Computed values

Calculations on B3InN4 [#215] with PBEsol yield a bulk modulus B of 278 GPa.
Calculations on BaK3 [#225] with PBEsol yield a density of 1.556 g/cm3.
Calculations on GaN2Y [#156] with PET-OMAD-S (machine-learned potential) yield an isotropic shear modulus μ (Hill approximation) of 35.72 GPa, a Young's modulus (Voigt–Reuss–Hill average) of 98.20 GPa, an elastic stiffness c11 of 183.8 GPa, an elastic stiffness c12 of 101.3 GPa, an elastic stiffness c13 of 106.6 GPa and an elastic stiffness c33 of 179.8 GPa.
With r²SCAN, we obtain for C15 TaV2 (at 6 GPa) a mean atomic volume of 14.5 A^3/atom. Experiment gives TaV2 (Fd-3m) at ambient pressure a volume of 15.29 Å³/atom (diffraction).
With PBEsol+SOC, we obtain for B19 IrW a near-Fermi-level density of states (DOS, window half-width ≈ 0.2 eV) of 0.623 states/eV per atom and a Fermi-surface average of vF of 5.338 10⁵ m/s.
With r²SCAN, we obtain for AlCV2 MAX phase a heat of formation of -0.62 eV/atom. Measurements on AlCV2 (P63/mmc) find a formation enthalpy of -0.488 eV per atom (give or take 0.037, at 298 K, from a reaction's equilibrium temperature).
Calculations on zinc blende AlAs [#216] with HSE06 yield a calculated energy band gap of 2.13 eV. Experiment gives it a band gap of 2.2 eV (0 K).
With LDA, we obtain for 3C-CSi (-1.2% biaxial strain in the (001) plane) a calculated Eg^dir of 4.551 eV. Experiment gives unstrained CSi (3C, F-43m) a smallest direct gap of 6.0 eV (298 K).